With r2SCAN meta-GGA, we obtain for tetragonal germanium(IV) sulfide (space group I-42d, no. 122) a volume of 24 Å³ per atom. In experiments on it, the volume is 22.88 Å³/atom (diffraction).
Calculations on InGaNAs (space group P3m1, no. 156) with DFT (PBEsol) yield a formation energy of 0.2 eV per atom.
Calculations on Nb2W2C3 (space group I4/mmm, no. 139) with DFT (PBEsol) yield an elastic constant C33 of 591.9 GPa, an elastic constant C44 of 135.9 GPa, a Poisson's ratio (Hill average) of 0.260, a longitudinal speed of sound in a polycrystal of 6.734 km/s, a transverse speed of sound in a polycrystal of 3.834 km/s and an elastic Debye temperature of 557.7 K.
Calculations on InScN2 (space group P3m1) with DFT (PBEsol) yield a lowest optical phonon at the zone centre (negative if imaginary) of 121.5 cm⁻¹, a mean electronic relative permittivity of 6.903 and a long-wavelength refractive index (mean over directions) of 2.627.
Calculations on hcp Hf (space group P63/mmc) (+4.5% shear strain between [1-100] and [11-20]) with DFT (PBEsol) yield a mean distance to the nearest neighbour of 3.087 Å, a shortest distance from Hf to its first shell of neighbours of 3.087 Å and a longest distance from Hf to its first shell of neighbours of 3.221 Å.
With DFT (PBEsol), we obtain for ordered Zn0.25Cd0.75S (space group P-43m, no. 215) a density of 4.733 g/cm³, a mean distance to the nearest neighbour of 2.408 Å, a lattice constant a of 5.711 Å, a mean distance from Zn to its 4 nearest neighbours of 2.341 Å and a mean distance from Cd to its 4 nearest neighbours of 2.520 Å.
With PET-OMAD-S (machine-learned potential), we obtain for LuCuS2 (space group P3m1, no. 156) a bulk modulus of 78 GPa.
Calculations on ordered ZnS0.5Se0.5 (space group P-4m2, no. 115) (-3% biaxial strain parallel to (001)) with r2SCANh yield a calculated band gap of 2.9 eV.
With DFT (PBEsol), we obtain for 211 MAX phase Ti2AlC a resistivity from phonons at 300 K (in the basal plane) of 8.474 μΩ cm, a resistivity from phonons at 300 K (along c) of 33.42 μΩ cm, an electron-phonon coupling constant λ of 0.153 and an electrons' mean free path at 300 K of 15.83 nm. Measurements on it find a resistivity of 40 μΩ cm (ceramic) and a resistivity of 36 μΩ cm (295 K).
With DFT (PBEsol), we obtain for Zn2SeTe (space group R3m) a density of 5.568 g/cm³, a mean distance to the nearest neighbour of 2.490 Å, a lattice constant a of 4.145 Å, a lattice constant c of 20.29 Å and a mean distance from the Zn site to its 4 nearest neighbours of 2.539 Å.
Calculations on ordered Zr0.5Ti0.5N (space group P-6m2, no. 187) (keeping the ZrMoN2 lattice) with r2SCAN meta-GGA yield a resistivity at 300 K of 37 μΩ cm.
With PET-OMAD-S (machine-learned potential), we obtain for ordered BeSe0.5S0.5 (space group P-4m2, no. 115) (superlattice with 2/2 periodicity) a volume of 15 Å³ per atom.
Calculations on Pd (palladium) with DFT (PBEsol) yield a volume of 15 Å³ per atom. Measurements on Pd (Fm-3m) find a volume of 14.71 Å³/atom (diffraction).
Calculations on Al2GaN3 (space group P-3m1, no. 164) with DFT (PBEsol) yield a calculated smallest direct gap of 3.958 eV. Experimentally, Al2GaN3 (alloy, P63mc) has a band gap of 4.87 eV (film, optical transmittance and reflectance).
Calculations on AlBN2 (space group R3m, no. 160) with GLLB-SC yield a mean electron effective mass of 0.45 electron masses.
With DFT (PBEsol), we obtain for ordered Hf0.75Ti0.25N (space group Pm-3m, no. 221) a resistivity at 300 K of 17 μΩ cm.
Calculations on CaZn2P2 (space group P-3m1, no. 164) (uniaxial strain ε = -3% along [0001]) with PET-OMat-S (machine-learned potential) yield an energy relative to the unstrained cell of 6.086 meV/atom and a uniaxial stress, positive in tension of -3.268 GPa.
Calculations on NaYS2 (sodium yttrium sulfide) (space group R-3m, no. 166) with DFT (PBEsol) yield a shear modulus (Hill average) of 31.89 GPa, a Young's modulus (Hill average) of 78.55 GPa, an elastic constant C11 of 111.2 GPa, an elastic constant C12 of 29.12 GPa, an elastic constant C13 of 25.32 GPa and an elastic constant C33 of 69.09 GPa.
With DFT (PBEsol), we obtain for body-centered cubic barium metal (+2.4% uniaxial deformation along [111], cell otherwise fixed) a resistivity from phonons at 300 K (in the basal plane) of 31.39 μΩ cm, a resistivity from phonons at 300 K (along c) of 30.01 μΩ cm, an electron-phonon coupling constant λ of 0.264 and an electrons' mean free path at 300 K of 9.759 nm. Experimentally, unstrained Ba (Im-3m) has a resistivity of 34.3 μΩ cm (300 K). Experimentally, unstrained Ba (bcc, Im-3m) has a resistivity of 35.7 μΩ cm (293 K).
Calculations on ordered Ta0.5Nb0.5Ru (space group P4/mmm, no. 123) with r2SCAN meta-GGA yield a resistivity times mean free path, ρλ (in the basal plane) of 8.222 10⁻¹⁶ Ω m² and a resistivity times mean free path, ρλ (along c) of 8.195 10⁻¹⁶ Ω m².
Calculations on infinite-layer CaCuO2 (-1% biaxial strain parallel to (100)) with PBE+D3(BJ) yield a volume of 11 Å³ per atom.
Calculations on rhombohedral YOF (space group R-3m) with HSE06@PBE yield a calculated band gap of 6.8 eV. As measured, it has a band gap of 7.2 eV (powder).
Calculations on cubic strontium chloride with PET-OMat-S (machine-learned potential) yield a lowest optical phonon at the zone centre (negative if imaginary) of 126.8 cm⁻¹, a mean lattice thermal conductivity at 300 K of 1.948 W/(m K) and a mean lattice thermal conductivity at 300 K with a single isotope of each element of 1.957 W/(m K). As measured, it has a thermal conductivity of 2.2074 W/(m K) (ceramic, 299.01 K, hot pressed with 3 vol% TiO2, corrected for TiO2 and radiation, radial heat flow).
With DFT (PBEsol), we obtain for antifluorite sodium selenide (+1% biaxial strain parallel to (001)) a volume of 26 Å³ per atom. Measurements on unstrained Na2Se (Fm-3m) find a volume of 26.31 Å³/atom (diffraction).
Calculations on A15 Nb3Sn (space group Pm-3n) with r2SCAN meta-GGA yield a volume of 19 Å³ per atom. Measurements on it find a volume of 18.33 Å³/atom (diffraction).
With HSE06 hybrid DFT, we obtain for rocksalt lead(II) telluride (under 3 GPa pressure) a calculated band gap of 0.9 eV. When PbTe (rock salt, Fm-3m) at ambient pressure is measured, the band gap is 0.31 eV (300 K).
Calculations on TiTa2C3 (space group I4/mmm, no. 139) with r2SCAN meta-GGA yield a volume of 11 Å³ per atom.
With DFT (PBEsol), we obtain for HAlO2 (space group Pmn21) (+1.5% biaxial strain in the (001) plane) a hole mass (harmonic mean over directions) of 1.096 m_e, a shear modulus (Hill average) of 141.2 GPa, a Young's modulus (Hill average) of 327.9 GPa, an energy relative to the unstrained cell of 3.905 meV/atom and a mean in-plane stress, positive in tension of 6.062 GPa. Experiment gives unstrained HAlO2 (Pmn21) a shear modulus of 145.2 GPa (single crystal, Brillouin scattering).
Calculations on rock-salt ZrC (space group Fm-3m) with WC yield a density of states within about 0.4 eV of the Fermi level of 0.159 states/eV per atom.
Calculations on InBN2 (space group P-4m2, no. 115) with SevenNet-0 (machine-learned potential) yield a shear modulus (Hill average) of 58.03 GPa, a Young's modulus (Hill average) of 156.4 GPa, an elastic constant C11 of 293.9 GPa, an elastic constant C12 of 79.99 GPa, an elastic constant C13 of 124.3 GPa and an elastic constant C33 of 303.7 GPa.
Calculations on WRuN (space group P4/nmm, no. 129) with r2SCAN meta-GGA yield a density of states within about 0.2 eV of the Fermi level of 0.672 states/eV per atom, a Drude plasma energy (mean over directions) of 5.912 eV, a Drude plasma energy (in the basal plane) of 6.791 eV, a Drude plasma energy (along c) of 3.555 eV, a resistivity times mean free path, ρλ (mean over directions) of 7.470 10⁻¹⁶ Ω m² and a resistivity times mean free path, ρλ (in the basal plane) of 5.795 10⁻¹⁶ Ω m².
With PET-OMAD-S (machine-learned potential), we obtain for LaGa2 (space group P6/mmm, no. 191) a lowest optical phonon at the zone centre (negative if imaginary) of -40.16 cm⁻¹.